Calculated properties

Calculations on zinc-blende gallium arsenide (F-43m, No. 216) with MS2 yield a heat of formation of -0.36 eV atom⁻¹. Experiment gives GaAs (F-43m) a formation enthalpy of -17 kcal/mol (298 K).
With revTPSS, we obtain for fluorite-type strontium chloride (Fm-3m, No. 225) (remark: without LO-TO splitting) a highest Γ-point phonon frequency of 176 cm^-1.
With HSEsol, we obtain for BaI$_4$O$_{12}$Pd (P1, No. 1) an a-axis lattice constant of 5.770 Å, a lattice parameter b of 7.262 Å, a length of lattice vector c of 7.940 Å, an α of 105.19 deg, a β of 93.90 deg and a lattice angle γ of 112.90 deg.
Calculations on delta-yttrium dihydride (Fm-3m, No. 225) with HSE06 yield a mean atomic volume of 11.7 Å³/atom. Experiment gives YH2 (Fm-3m) a volume of 12.02 Å³/atom (diffraction).